Formula & Symmetry & System & Method & Calculated band gap [eV] & experiment \\
\hline
TiSiO$_{4}$ (titanium orthosilicate) & Pmn2$_{1}$ & - & DFT-r2SCAN & 2.0 & - \\
2H-silicon carbide & - & (10-10) surface plane, 5.4 Å slab, dangling bonds saturated with H & HSE06@PBE & 4.5 & bulk SiC (2H, P63mc): band gap = 3.2 eV \\
chalcopyrite cadmium germanium arsenide & I-42d & (110) surface plane, 8.4 Å thick film & DFT (LDA) & 0.6 & bulk CdGeAs2 (I-42d): band gap = 0.53 eV \\
ordered Ga$_{0.4}$Al$_{0.6}$As & R3m & (11-20) surface plane, 8.1 Å thick film & DFT-HSE06 & 1.8 & - \\
AlB$_{3}$Ga$_{2}$N$_{6}$ & Cm & - & HSE06@PBE & 4.3 & - \\
BiS$_{3}$Sb & Cm & - & HSE06@PBE & 1.2 & - \\
TiNbCoRu & Imma & - & DFT-r2SCAN & 0.0 & - \\
BC$_{2}$Sc$_{2}$ & - & (110)-oriented film, around 9 angstroms thick, outermost scandium swapped out for lithium & vdW-DF-C09 & 0.0 & - \\
PdSi (palladium monosilicide) & P2$_{1}$3 & (001) surface plane, 9.8 Å thick film & WC & 0.0 & bulk PdSi (B31, Pnma): band gap = 0 eV (a metal, no gap) \\
YCl3 & C2/m & sheet, 2 layers & HSE06@PBE & 6.4 & - \\
ordered Sc$_{0.5}$In$_{0.5}$N & R-3m & (11-20) surface plane, 6.5 Å thick film & DFT-PBEsol & 0.4 & - \\
Ge$_{3}$N$_{4}$ (germanium nitride) & - & (0001)-oriented film, film thickness ~8 Å & PBE0@PBE & 2.6 & - \\
ordered InAs$_{0.4}$Sb$_{0.6}$ & R3m & (11-20) surface plane, 4.5 Å thick film & DFT-HSE06 & 1.8 & bulk InAs0.4Sb0.6 (alloy, F-43m): optical gap = 0.1 eV (298 K, approximate composition of gap minimum; may be raised by Moss-Burstein shift, optical absorption) \\
GeMg$_{3}$N$_{6}$Si$_{2}$ & P31m & - & DFT-PBE & 0.6 & - \\
TiSeTe & P3m1 & sheet, 5 layers & rev-vdW-DF2 & 0.0 & - \\
CsAsF6 & R-3 & (11-20) surface, 3.7 Å film & HSE06@PBE & 8.3 & - \\
CaSO$_{4}$ (calcium sulfate) & F-43m & (110) surface plane, 12.0 Å thick film & HSE06@PBE & 6.6 & - \\
ordered Ga$_{0.8}$Al$_{0.2}$P & Imm2 & - & DFT-r2SCAN & 1.9 & - \\
gamma-copper(I) iodide & F-43m & (110) surface plane, 6.3 Å thick film & optB88-vdW & 1.1 & bulk CuI (sphalerite, F-43m): band gap = 2.95 eV (298 K, direct) \\
Al$_{4}$CuRu & P4/nmm & (100) surface plane, 6.2 Å thick film & WC & 0.0 & - \\
AlSb (aluminum antimonide) & - & (110) surface plane, 6.6 Å thick film & HSE06@PBE & 0.6 & bulk AlSb (F-43m): band gap = 1.6 eV (300 K) \\
AlCNbTi & P6$_{3}$mc & (11-20) surface plane, 4.6 Å thick film & DFT-PBE & 0.0 & - \\
Ge$_{2}$N$_{2}$O & Cc & - & DFT-PBE & 2.7 & - \\
ordered Sn$_{0.75}$Ge$_{0.25}$SSe & - & free-standing 2D crystal & PW91 & 0.6 & - \\
TiVC2 & P4/mmm & (110) surface, 16.8 Å film & DFT-r2SCAN & 0.0 & - \\
4H-niobium diselenide & - & free-standing 2D crystal, 4-layer slab & LDA+SOC & 0.0 & bulk NbSe2 (P-6m2): band gap = 0 eV (a metal, no gap) \\
W3S5Se & Cm & sheet, 2 layers & HSE06@PBE & 1.8 & - \\
GeN$_{4}$Si$_{2}$ & P2$_{1}$/m & (010) surface plane, 7.4 Å thick film & HSE06@PBE & 2.3 & - \\
In2AlPAs2 & Cm & (010) surface, 4.2 Å film & DFT-r2SCAN & 2.1 & - \\
alpha-platinum dioxide & P-3m1 & free-standing 2D crystal, 3-layer slab & HSE06@PBE & 3.0 & PtO2 (P-3m1): band gap = 1.8 eV (nanostructure, quoted from Jin et al.) \\
Al$_{6}$NiPt$_{3}$ & P3m1 & (11-20) surface plane, 6.2 Å thick film & DFT-PBEsol & 0.0 & - \\
LaYO3 & P3m1 & (11-20) surface, 7.6 Å film & PBE0@PBE & 5.0 & - \\